Calculated properties

rhombohedral ZnGeN2 [R-3m], (10-10)-plane biaxial strain: +1.5%, cell clamped out of plane | GGA-PBEsol | lowest optical phonon at the zone centre (negative if imaginary) 60.78 cm⁻¹
orthorhombic CdPbSSe [Pmm2] | PET-MAD-S 1.6 (machine-learned potential) | energy of formation -0.6 eV per atom
cubic NiVP [F-43m] | GGA-PBEsol | bulk modulus 180 GPa
tetragonal Pd2SrAs2 [I4/mmm], (001) in-plane biaxial strain of +3% | revTPSS (remark: doubtful: the k-mesh, or the interpolation on it, may be too coarse) | density of states within about 0.2 eV of the Fermi level 0.401 states/eV per atom
cubic AlInLi2 [Fm-3m] | PET-MAD-S 1.6 (machine-learned potential) | bulk modulus 39 GPa
monoclinic MoVH [Cm], fixed TiMoH cell | DFT-LDA | density of states within about 0.2 eV of the Fermi level 0.427 states/eV per atom | mean Fermi velocity 5.000 10⁵ m/s
orthorhombic Cd4SSe3 [Pmmm] | GGA-PBE | volume 23 Å³ per atom
B1 AlN | DFT-LDA | static permittivity 18 [observed: AlN (P63mc): static permittivity = 8.9]
HfSnSSe3 [P3m1], +3% biaxial strain in the (0001) plane | GGA-PBEsol | calculated band gap 0.4 eV
natisite-type TiLi2GeO5 | GGA-PBEsol | hole mass (harmonic mean over directions) 1.512 m_e
Bi3InSeTe5 [Cm] | GFN1-xTB (tight binding) | lowest optical phonon at the zone centre (negative if imaginary) 26.25 cm⁻¹
Os [P63/mmc] | r²SCAN (remark: without LO-TO splitting) | top optical phonon 219 cm⁻¹
monoclinic Al3In2Y3N8 [Cm] | GGA-PBEsol | hole mass (harmonic mean over directions) 0.729 m_e
Pb2ZrTiO6 [Amm2] | GGA-PBEsol | lowest optical phonon at the zone centre (negative if imaginary) -57.55 cm⁻¹ | mean electronic relative permittivity 6.674 | long-wavelength refractive index (mean over directions) 2.583 [observed: PbZr0.5Ti0.5O3 (alloy, P4mm): refractive index = 2.54 (film, ellipsometry at 633 nm); PbZr0.5Ti0.5O3 (perovskite, P4mm): electronic permittivity = 5.64 (film, spectroscopic ellipsometry)]
Ag3SI [R3] | GGA-PBE | energy of formation -0.1 eV per atom
cubic MnAu [Pm-3m] | GGA-PBEsol (remark: not the ground state) | net moment 2.0 μB per atom
beta-Si3N4, (0001) in-plane biaxial strain of -2.4% | HSE06@PBE | calculated band gap 5.3 eV [observed: unstrained Si3N4 (amorphous): band gap = 5.0 eV (approximate value)]
orthorhombic WHfC [Pnma] | GGA-PBEsol | volume 14 Å³ per atom
monoclinic WSnO5 [Cc] | r²SCAN (remark: doubtful) | calculated smallest direct gap 1.917 eV
orthorhombic NbTiGe2 [Cmmm], applied [010]–[001] shear of +3.6% | GGA-PBEsol | mean distance to the nearest neighbour 2.596 Å | shortest distance from Ti to its first shell of neighbours 2.576 Å | longest distance from Ti to its first shell of neighbours 2.576 Å
cubic Sn4Ni5Co3Ti4 [P-43m] | GGA-PBEsol (remark: doubtful: it includes the strain energy of another functional's geometry) | energy of formation -0.4 eV per atom
trigonal PtK2C2 [P-3m1], (0001)-plane biaxial strain: +2%, cell clamped out of plane | GGA-PBE | mean distance to the nearest neighbour 2.147 Å | shortest distance from Pt to its first shell of neighbours 1.973 Å | longest distance from Pt to its first shell of neighbours 1.973 Å
tetragonal CuSe [P4/nmm] | rev-vdW-DF2 (remark: doubtful: it includes the strain energy of another functional's geometry) | energy relative to the P63/mmc structure 32.08 meV/atom
rhombohedral VTi4N5 [R-3m], (11-20) in-plane biaxial strain of +2.25% | MACE-MPA-0 (machine-learned potential) | energy relative to the unstrained cell 12.92 meV/atom | mean in-plane stress, positive in tension 9.599 GPa
orthorhombic Pd2Mn [Pnma], under uniaxial strain of +1.5% in the [001] direction | GGA-PBEsol | density of states within about 0.4 eV of the Fermi level 0.560 states/eV per atom | largest spin moment on one atom 3.772 μB | energy relative to the unstrained cell 1.881 meV/atom | uniaxial stress, positive in tension 2.750 GPa [observed: unstrained Pd2Mn (orthorhombic, Pnma): ordered moment = 4 μB (powder, for Mn, sample with 32 at% Mn, neutron diffraction)]
TaNbV2O10 [Pm] | PBEsol+U | hole mass (harmonic mean over directions) 2.005 m_e
4H-Si | GGA-PBE | lattice constant a 3.858 Å | lattice constant c 12.67 Å | density 2.284 g/cm³ | mean distance to the nearest neighbour 2.364 Å [observed: a = 3.837, c = 12.586 Å (4-layer polytype, synchrotron X-ray diffraction); Si (α): density = 2.33 g/cm³ (298 K)]
monoclinic Cd7MgSe3Te5 [Cm], under uniaxial strain of +1% in the [010] direction | HSE06@PBE | calculated band gap 1.3 eV
orthorhombic MoSiC2 [Ima2] | GGA-PBE | energy of formation 0.3 eV per atom
anti-K2NiF4-type Bi2Ca4O | HSE | calculated band gap 1.5 eV
monoclinic NiPtMnCo2Al5 [Pm], fixed Fe5Co2MnPtNi cell | GGA-PBEsol | calculated band gap 0.0 eV
cubic AlKO2 [Fd-3m] | GGA-PBEsol | volume 16 Å³ per atom [observed: AlKO2 (Pbca): volume = 14.35 Å³/atom (300 K, diffraction)]